We ran GGA-PBEsol on Pd4Se (space group P-421c) and found that its mean atomic volume is 15.4 Å³/atom. We ran MACE-MPA-0 (machine-learned potential) on Cd2SSe (space group P3m1) and found that its mean atomic volume is 28.2 Å³/atom. When In2GaAl2P5 (space group R3m) is calculated with SevenNet-0 (machine-learned potential), the mean atomic volume is 23.0 Å³/atom. When Rb2ZrF6 (rubidium hexafluorozirconate) (space group P-3m1) is calculated with r²SCAN, the mean atomic volume is 17.2 Å³/atom. In experiments on it, the volume is 17.60 Å³/atom (diffraction). When Al2AsIn2P2Sb (space group Pm) is calculated with GGA-PBE, the mean atomic volume is 26.5 Å³/atom. When FeMoSi2 (space group P21) is calculated with PET-OMat-S (machine-learned potential), the mean atomic volume is 12.9 Å³/atom. When Si4Ge3C (space group P-43m) is calculated with GFN1-xTB (tight binding), the mean atomic volume is 19.5 Å³/atom. When RhZr2 (space group I4/mcm) is calculated with r²SCAN, the mean atomic volume is 19.9 Å³/atom. When Al2CuTi (space group Imm2) is calculated with PET-OMat-S (machine-learned potential), the mean atomic volume is 15.1 Å³/atom. We ran PET-OMat-S (machine-learned potential) on monoclinic tantalum ditelluride (space group C2/m) and found that its mean atomic volume is 28.1 Å³/atom. Experiment gives it a volume of 26.32 Å³/atom (diffraction). When MoS3Se3W2 (space group Cm) is calculated with PBE+D3(BJ), the mean atomic volume is 18.6 Å³/atom. We ran PET-OMAD-S (machine-learned potential) on beta-NaFeO2-type magnesium silicon nitride and found that its mean atomic volume is 10.7 Å³/atom. We ran GGA-PBE on Fe2SeTe (space group P-6m2) and found that its mean atomic volume is 17.6 Å³/atom. We ran r²SCAN+D3(BJ) on Ga4TeSSe2 (space group P3m1) and found that its mean atomic volume is 25.2 Å³/atom. We ran GGA-PBEsol on marcasite-type ruthenium diantimonide (space group Pnnm) and found that its mean atomic volume is 21.0 Å³/atom. When it is measured, the volume is 21.05 Å³/atom (diffraction). When ZrPtSi (space group F-43m) is calculated with GGA-PBEsol, the mean atomic volume is 18.6 Å³/atom. When ZrPtSi (Pnma) is measured, the volume is 16.17 Å³/atom (295 K, diffraction).